- BeCdO₂ (Pmc2₁): DFT-PBEsol (remark: without LO-TO splitting) top zone-centre optical mode 786 cm^-1
- SrPbSe₂ (P4/mmm): DFT (r2SCAN) (remark: without LO-TO splitting) top zone-centre optical mode 154 cm^-1
- LaAg2InO4 (P-3m1): DFT (r2SCAN) (remark: without LO-TO splitting) top zone-centre optical mode 629 cm^-1
- LaMnBiO₆ (P312): hybrid DFT (HSE06) (remark: not the ground state; without LO-TO splitting) top zone-centre optical mode 657 cm^-1
- HfZr3C2As2 (P3m1): MACE-MPA-0 (machine-learned potential) (remark: without LO-TO splitting) top zone-centre optical mode 419 cm^-1
- Sc₅Al₂N₇ (R3̄m), (0001) plane strained biaxially by +0.5%: DFT (r2SCAN) (remark: without LO-TO splitting) top zone-centre optical mode 731 cm^-1
- Cd₃SnS₂Te₂ (P3m1), under an applied pressure of 6 GPa: DFT-PBEsol (remark: without LO-TO splitting) top zone-centre optical mode 296 cm^-1
- NaRbTe (P6̄2m): MACE-MPA-0 (machine-learned potential) (remark: without LO-TO splitting) top zone-centre optical mode 116 cm^-1
- ZnCdSn₂P₃As (P1), biaxially strained by +2% in the (001) plane, cell otherwise fixed: MACE-MPA-0 (machine-learned potential) (remark: without LO-TO splitting) top zone-centre optical mode 300 cm^-1
- NbIrCo (P6₃/mmc), under an applied pressure of 8 GPa: PET-OMAD-S (machine-learned potential) (remark: without LO-TO splitting) top zone-centre optical mode 269 cm^-1
- Hg₄SSeTe₂ (I4̄2m), [110] axis strained uniaxially by +1.2%: PET-OMat-S+D3(BJ) (machine-learned potential) (remark: without LO-TO splitting) top zone-centre optical mode 225 cm^-1
- SrNiRuGe₂ (I4̄m2): hybrid DFT (HSE06) (remark: without LO-TO splitting) top zone-centre optical mode 286 cm^-1
- ordered Cd₀.₇₅Zn₀.₂₅O (P4̄3m), (110) plane strained biaxially by -0.5%: DFT-PBEsol (remark: without LO-TO splitting) top zone-centre optical mode 495 cm^-1
- Nb2VMn3 (P4/mmm), +2% biaxial strain in the (110) plane: hybrid DFT (HSE06) (remark: without LO-TO splitting) top zone-centre optical mode 348 cm^-1
- V₄SiS₈ (F4̄3m): DFT-PBEsol (remark: without LO-TO splitting) top zone-centre optical mode 470 cm^-1
- Cu2CdSnTe4 (I-42m), +1.6% uniaxial strain along [001]: DFT-PBEsol (remark: without LO-TO splitting) top zone-centre optical mode 183 cm^-1; vs expt.: unstrained Cu2CdSnTe4 (I-42m): highest zone-centre phonon = 196 cm⁻¹ (powder, Raman)
- MoSTe (F4̄3m): DFT (r2SCAN) (remark: without LO-TO splitting) top zone-centre optical mode 428 cm^-1
- IrNi₅ (Cmmm), biaxially strained by -2.25% in the (010) plane, cell otherwise fixed: DFT (r2SCAN) (remark: without LO-TO splitting) top zone-centre optical mode 308 cm^-1
- Ti₂GeC (R3m): hybrid DFT (HSE06) (remark: without LO-TO splitting) top zone-centre optical mode 655 cm^-1
- Zr₂MoAu (P4/mmm): DFT-PBEsol (remark: doubtful: differences from other cells or methods may come from unequal k-meshes, smearings or other settings; without LO-TO splitting) top zone-centre optical mode 228 cm^-1
- ZrSn₂Ga (I4/mmm): DFT (r2SCAN) (remark: without LO-TO splitting) top zone-centre optical mode 151 cm^-1
- CsLiPdF₆ (P312): SOGGA (remark: without LO-TO splitting) top zone-centre optical mode 601 cm^-1
- SiO2 (P21/c): DFT (r2SCAN) (remark: without LO-TO splitting) top zone-centre optical mode 1216 cm^-1; vs expt.: SiO2 (rutile (stishovite), P42/mnm): highest zone-centre phonon = 967 cm⁻¹ (Raman scattering)
- PdSn (Pnma): hybrid DFT (HSE06) (remark: without LO-TO splitting) top zone-centre optical mode 188 cm^-1
- L10 NiFe: DFT-PBEsol (remark: without LO-TO splitting) top zone-centre optical mode 301 cm^-1
- Cd₂Mg₃S₂Te₃ (R3m), (0001) plane strained biaxially by +1%: hybrid DFT (HSE06) (remark: without LO-TO splitting) top zone-centre optical mode 309 cm^-1
- eta-AuSn4 (Ccce), +1.6% uniaxial strain along [001], other dimensions held: PET-OMat-S (machine-learned potential) (remark: without LO-TO splitting) top zone-centre optical mode 123 cm^-1
- BaPt2Cd2 (I4/mmm), at 3 GPa: hybrid DFT (HSE06) (remark: without LO-TO splitting) top zone-centre optical mode 155 cm^-1
- BaAu₂O₄ (I4₁/a), +2.4% axial strain along [001] at fixed cross-section: DFT-PBEsol (remark: without LO-TO splitting) top zone-centre optical mode 596 cm^-1
- La2SSe2 (Immm): DFT-PBEsol (remark: without LO-TO splitting) top zone-centre optical mode 223 cm^-1
- rubidium niobate (R3m): DFT-PBEsol (remark: without LO-TO splitting) top zone-centre optical mode 573 cm^-1
- MgTi₂B₆ (P6/mmm): PET-MAD-S 1.6 (machine-learned potential) (remark: without LO-TO splitting) top zone-centre optical mode 798 cm^-1